DFT-r2SCAN run on AlCa₃As₃ (P6₃/m, hexagonal) finished: G-modulus = 25 GPa, modulus of elasticity in tension = 62 GPa
r²SCAN+rVV10 run on IrPtBr₇ (Fddd, orthorhombic) finished: net magnetic moment μ = 0.00 μB/atom
r²SCAN+U run on Ti2WO6 (Pnnm) finished: largest atom-resolved magnetic moment = 0.84 Bohr magnetons, net magnetization = 0.00 T
DFT-HSE06 run on ZnMn₂As₂ (P4₂/nmc, tetragonal) finished: calculated band-gap energy = 1.30 eV
r²SCAN+rVV10 run on As₂TeSeS (P2₁/m, monoclinic), (101) surface plane finished: surface energy = 0.13 J m⁻²
r²SCAN+DMFT at 600 K with a fixed double counting run on Al₂Mn₃Re₃Y₂B₂ (Cm, monoclinic), double counting: fixed, kelvin: 600 finished: proportion of states on the magnetic ions at the poorer edge of the DMFT band gap, defined as 0 if the gap is absent or set by a broad band = 0.00 %
r²SCAN+rVV10 run on BaNaB₁₁C (P4mm, tetragonal) finished: calculated minimum direct band gap = 0.25 eV
r²SCAN+rVV10 run on post-perovskite PtCaO₃ finished: ΔEf = -1.85 eV per atom
DFT-r2SCAN run on Fe₂HfSi₂ (Pbcm, orthorhombic) finished: bulk modulus = 171 GPa
r²SCAN+U, with Gd³⁺ and U = 5 eV run on GdO₂ (C2/m, monoclinic), U: 5, valence: 3 finished: highest filled 4f level in r2SCAN+U = -5.1 eV, energy position of the first unoccupied 4f state from r²SCAN+U = 6.6 eV
r²SCAN+U+rVV10 run on Bi2CoSnO6 (C2/c) finished: net magnetic moment μ = 0.00 μB/atom
PBE0 run on BaHf(BO3)2 (R-3c) finished: cell volume per atom = 13.1 Å³ per atom [experiment: BaHf(BO3)2 (R3c): volume 13.00 Å³/atom (295 K, diffraction)]
DFT-HSE06 run on GeReO₄ (P2₁/c, monoclinic) finished: ΔEf = -1.51 eV per atom
DFT-HSE06 run on TcMnO₃ (R32, rhombohedral) finished: calculated minimum direct band gap = 2.67 eV, mass density = 5.96 g/cc, energy relative to competing phases = 39 meV atom⁻¹
r²SCAN+rVV10 run on Zn4HfN4 (C2/c) finished: net magnetic moment μ = 0.00 μB/atom
PBEsol+DMFT at 600 K with a fixed double counting run on Co2Be (I4/mmm) finished: proportion of states on the magnetic ions at the poorer edge of the DMFT band gap, defined as 0 if the gap is absent or set by a broad band = 0.00 %